DFT results

Q: What does r2SCAN+SOC give for MgLaPd2Zn (I-4m2, #119)?
A: The density of states within about 0.4 eV of the Fermi level is 0.473 states/eV per atom.

Q: What does r²SCAN give for the (001) surface of Ti4GaS8 (F-43m) (4.9 Å film)?
A: The surface energy is 0.39 J/m².

Q: What does r²SCAN give for Mg2NiBr6 (C2/m, #12)?
A: The largest spin moment on one atom is 1.552 μB.

Q: What does r²SCAN give for Mg5ZnGa4 (110) (P4/mmm, #123) (7.0 Å film) (remark: doubtful: the cells may differ in a second way, such as a distortion that only some of them made, so their differences needn't come from the stated change)?
A: The surface energy is 0.68 J/m².

Task: estimate the GGA-PBEsol result for Mg4AgGa5 (101) (P4/mmm, #123) (6.0 Å film) (remark: doubtful: the cells may differ in a second way, such as a distortion that only some of them made, so their differences needn't come from the stated change).
Answer: surface energy 0.73 J/m²

Task: estimate the MS-PBEl result for a neutral N antisite on the P site (NP) in Ga4AlN4P (Imm2, #44) (50-atom cell).
Answer: density of states within about 0.4 eV of the Fermi level 0.034 states/eV per atom

Q: What does LDA give for Mg2BN2Br (010) (C2/c, #15) (9.9 Å film)?
A: The electron affinity is 3.12 eV.

Q: What does r2SCAN+SOC give for Mg2Au2Ag (P4/mbm, #127)?
A: The density of states within about 0.2 eV of the Fermi level is 0.308 states/eV per atom.

Task: estimate the r²SCAN result for Y2Cu2O5 (Pnma, #62).
Answer: lattice constant a 6.211 Å, lattice constant b 11.14 Å and lattice constant c 7.127 Å
Experimentally, it has a = 6.187, b = 11.207, c = 7.148 Å (diffraction, on the paper's own axes).

Q: What does r²SCAN give for a substitutional Ga impurity at the Si site (GaSi) in nickel monosilicide (Pmmn, #59) (1 in 16)?
A: The substitution energy is 0.10 eV.

Task: estimate the HSE result for Mg2Cd4Zn2PTe7 (Cm) (close pair) (remark: doubtful: it includes the strain energy of another functional's geometry).
Answer: interaction energy of the pair (negative for attraction) -0.127 eV

Task: estimate the HSE result for Ba8Pt3Pd2 (110) (C2/m, #12) (22.9 Å film).
Answer: density of states within about 0.2 eV of the Fermi level 0.418 states/eV per atom

Q: What does GGA-PBEsol give for ScAsS (P4/nmm, #129)?
A: The volume is 17.6 Å³ per atom.

Task: estimate the GGA-PBEsol result for In2Al3P2As3 (Imm2, #44).
Answer: mean electron mass 0.13 electron masses

Task: estimate the r2SCAN+D3(BJ) result for a substitutional Al impurity at the Ta site (AlTa) (site 1 of 2) in 6R-tantalum diselenide (1 in 8).
Answer: lattice constant a 3.494 Å, lattice constant c 37.70 Å, mean distance from the doped site to its 6 nearest neighbours 2.532 Å and change in volume per atom 1.226 %

Task: estimate the r²SCAN result for a substitutional Ta impurity at the W site (TaW) in a sheet of Ag2WSe4 (1 in 4).
Answer: work function 5.73 eV